DFT results

## GaSe, sheet, two layers, turned 180°, Se over a hollow
PBE+D3(BJ) results
binding energy per unit area between the two layers: 0.294 J/m2

## Au
DFT-PBEsol results
a-axis lattice constant: 4.080 Å
density ρ: 19.26 g cm⁻³
average nearest-neighbour interatomic distance: 2.885 Å
mean separation ⟨d⟩ between gold and its 12 closest neighbors: 2.885 Å
experiment: a = 4.08 Å (fcc), density = 19.3 g/cm³ (native gold)

## AlVSe2S2 (space group Pm), superlattice, 1/1 stacking
DFT (LDA) results
remark: doubtful: it includes the strain energy of another functional's geometry
heat of formation: -0.79 eV per atom

## NbMoNi6 (space group Pmm2), superlattice, 1/1 stacking
DFT-PBE results
cell volume per atom: 12.1 Å3/atom

## MnFeC2O6 (space group R32), superlattice, 2/2 stacking
DFT-PBEsol results
remark: not the ground state
elastic-constant Debye temperature TD: 503.8 K

## Cs2CdPbF6 (space group Fm-3m), 1 + 1 superlattice
DFT-PBEsol results
electron band mass: 0.66 m0

## ScGaS3, sheet, bilayer, parallel stacking, S over S
PBE+D3(BJ) results
a-axis lattice constant: 3.691 Å
average nearest-neighbour interatomic distance: 2.339 Å
height difference Δz between the highest and lowest atoms: 15.61 Å
interlayer separation d (center to center): 9.575 Å

## Ni
DFT-r2SCAN results
density of states within about 0.4 eV of the Fermi energy: 1.329 states/eV per atom
DOS spin polarization near EF: -78.65 %
largest local spin magnetic moment μ_spin: 0.789 μ_B
experiment: ordered moment = 0.62 μB (for Ni, neutron scattering)

## Ti2AgLi (space group P4mm)
MACE-MPA-0 (machine-learned potential) results
cell volume per atom: 17.2 Å3/atom

## MnFeNi (space group I4mm)
DFT-PBEsol results
remark: doubtful
cell volume per atom: 10.4 Å3/atom

## Zn4S2TeSe (space group P-4m2), superlattice, 3/3 stacking
DFT-PBE results
electron band mass: 0.14 m0

## TaSe2, sheet, two layers, turned 180°, Se over a hollow
PBE+D3(BJ) results
density of states within about 0.2 eV of the Fermi energy: 0.781 states/eV per atom
binding energy per unit area between the two layers: 0.576 J/m2

## CeHfO4 (space group P4/nmm), superlattice, 2/2 stacking
DFT-PBEsol results
heat of formation: -3.45 eV per atom

## Fe2Pt4CuNi (space group P4/mmm), superlattice, 1/1 stacking
RPBE results
remark: not the ground state
density of states within about 0.4 eV of the Fermi energy: 0.829 states/eV per atom
DOS spin polarization near EF: -51.95 %
largest local spin magnetic moment μ_spin: 3.168 μ_B

## ordered In0.5Ga0.5S, sheet, double layer, interlayer rotation 180°, S–S eclipsed across the interface
HSE06@PBE results
calculated minimum direct band gap: 2.426 eV

## NaAgO (space group Pmmm), superlattice, 1/1 stacking
DFT-r2SCAN results
density ρ: 5.304 g cm⁻³
average nearest-neighbour interatomic distance: 2.156 Å
a-axis lattice constant: 3.341 Å
b lattice parameter: 3.355 Å
c lattice constant: 4.102 Å
mean separation ⟨d⟩ between silver and its 2 closest neighbors: 2.051 Å